According to DFT-r2SCAN, GaAlGe2Te2 (P21/m) has an ε_elec from r2SCAN of 9.24.
According to r2SCAN+U+V (U and V by linear response), LiFeScS₃ (P6₃22) (element: Fe) has a highest r2SCAN+U+V on-site magnetic moment of 3.63 μ_B.
At the a learned potential, which relaxed it where DFT didn't level, POClF (P1̄) shows an average atomic volume at the MLIP-relaxed geometry of 18.86 Å^3/atom, a ML-potential formation energy at its own relaxed geometry of -1.875 eV/atom and an E_hull (ML potential only, no DFT relaxation) of 52 meV atom⁻¹.
According to r2SCAN+U, Mg4MnO5 (I4/m) has a crystallographic density Dx of 3.98 g/cm³ and an energy above the lowest-energy combination of other phases of 18 meV atom⁻¹.
At the DFT-PBE level, Ti₂Si (Fm3̄m) shows a crystallographic density Dx of 3.87 g/cm³, an energy above the lowest-energy combination of other phases of 365 meV atom⁻¹, an E_coh per atom of 5.36 eV/atom and a density of states at the Fermi level of 1.26 per eV per atom.
According to DFT-r2SCAN, Cs2AgTcBr6 (Fm-3m) has a formation energy of -1.16 eV/atom.
At the DFT-r2SCAN level, YAuSn (P6₃mc) shows a formation energy of -0.91 eV/atom.
At the DFT-r2SCAN level, CaPd₂AuAs (P4/nmm) shows a formation energy of -0.71 eV/atom.
As measured, BaBiO2Cl (Cmcm) has a band gap of 3.71 eV (powder, UV-vis diffuse reflectance). At the r2SCANh level, BaBiO₂Cl (Cmcm) shows a computed electronic band gap of 4.36 eV.
At the PBEsol+DMFT at 600 K level, spinel MnFe₂O₄ shows a relative spectral weight of the magnetic ions at the poorer edge of that gap of 45 %.
At the r2SCAN+rVV10 level, Ba₂PdZn₃As₄ (P4̄m2) (spin-unpolarized) shows a computed electronic band gap of 0.00 eV.
According to DFT-r2SCAN, Ba₂SbTe (P2₁/m) (spin-unpolarized) has a mean atomic volume of 42.2 Å^3/atom.